Calculated properties

r²SCAN+rVV10 predicts that Cs$_{2}$SnSe$_{3}$ (space group C2/m, No. 12) has a magnetic moment of 0.00 μB/atom.

r²SCAN+rVV10 gives bütschliite K$_{2}$Ca(CO$_{3}$)$_{2}$ a magnetic moment of 0.00 μB/atom.

DFT-PBE gives U$_{4}$Rh$_{7}$Sb$_{6}$ (space group Im-3m, No. 229) a theoretical density of 11.56 g cm⁻³, a decomposition energy (negative if stable) of 103 meV per atom, an E$_{coh}$ of 5.22 eV atom⁻¹ and a density of states at the Fermi level of 1.32 per eV per atom.

DFT-PBE predicts that CeCrTaO$_{6}$ (space group P-1, No. 2) has a theoretical density of 6.56 g cm⁻³ and an E$_{coh}$ of 6.71 eV atom⁻¹.

DFT-PBE gives Ti4O5 (space group I4/m) a magnetic moment of 0.00 μB/atom.

r²SCAN+rVV10 predicts that Ta2VS6 (space group Cm) has a theoretical density of 5.82 g cm⁻³, a decomposition energy (negative if stable) of 17 meV per atom and an E$_{coh}$ of 5.62 eV atom⁻¹.

a study of an altermagnet's splitting in HSE06 (with r²SCAN's k-mesh correction) gives CuFeO(PO4) (space group Pnma) (remark: from a coarse k-mesh) a HSE06-calculated average altermagnetic (AM) splitting of opposite-spin bands of 0.019 eV.

DFT-r2SCAN predicts that Ca$_{2}$Ni$_{9}$ZnH (space group Cmm2, No. 35) has a magnetic moment of 0.23 μB/atom.

r²SCAN+U gives Cs$_{2}$FeAuF$_{6}$ (space group Fm-3m, No. 225) a magnetic moment of 0.00 μB/atom.

DFT-PBE gives LiNiCrF6 (space group P42nm) a theoretical density of 3.86 g cm⁻³ and an E$_{coh}$ of 4.36 eV atom⁻¹.

DFT-PBE predicts that LaAgSi (space group I4$_{1}$md, No. 109) has a magnetic moment of 0.00 μB/atom.

DFT-r2SCAN gives LiYTeSe (space group R3m, No. 160) a mean atomic volume of 26.0 Å3/atom.

GW (G0W0@r²SCAN) predicts that lutetium niobate (space group P2/c, No. 13) has a theoretical bandgap of 5.41 eV.

DFT-r2SCAN gives SrS·2H$_{2}$O (space group P4mm, No. 99) a magnetic moment of 0.00 μB/atom.

DFT-HSE06 gives lithium metaborate (space group Pna2$_{1}$, No. 33) a theoretical minimum vertical gap between the valence and conduction bands of 10.40 eV. In experiments on LiBO2 (P21/c), the optical gap is 7.56 eV (vacuum-UV transmission cutoff).

DFT-r2SCAN predicts that MgGa$_{2}$ (space group P6$_{3}$/mmc, No. 194) has a mean atomic volume of 18.4 Å3/atom. When it is measured, the volume is 19.01 Å³/atom (diffraction).

r²SCAN+rVV10 gives K2PbCl6 (space group Fm-3m) a formation energy of -1.58 eV atom⁻¹.

r²SCAN+rVV10 predicts that Ac4C2Br5 (space group Immm) has a formation energy of -1.61 eV atom⁻¹.

LAK gives CsKP3 (space group Fmmm) a mean atomic volume of 32.8 Å3/atom.

DFT-PBE gives MnFeCo$_{4}$Si$_{2}$ (space group P4/mmm, No. 123) a magnetic moment of 1.36 μB/atom. In experiments on Co2Fe0.5Mn0.5Si (alloy, Heusler, Fm-3m), the saturation moment per atom is 1.38 μB (epitaxial film, SQUID magnetometry).

r²SCAN+U gives Fe2TiVO6 (space group P1) a theoretical density of 4.86 g cm⁻³ and a decomposition energy (negative if stable) of 18 meV per atom.

r²SCAN+D4 gives Ge$_{2}$HS$_{4}$Cl (space group P1, No. 1) a theoretical density of 2.80 g cm⁻³ and a decomposition energy (negative if stable) of 3 meV per atom.

DFT-r2SCAN gives Zr$_{6}$Ru$_{2}$Cu (space group I4/mcm, No. 140) (spin polarisation off) a formation energy of -0.30 eV atom⁻¹.

DFT-r2SCAN predicts that ZnMnF$_{4}$ (space group I4$_{1}$md, No. 109) has a formation energy of -2.74 eV atom⁻¹.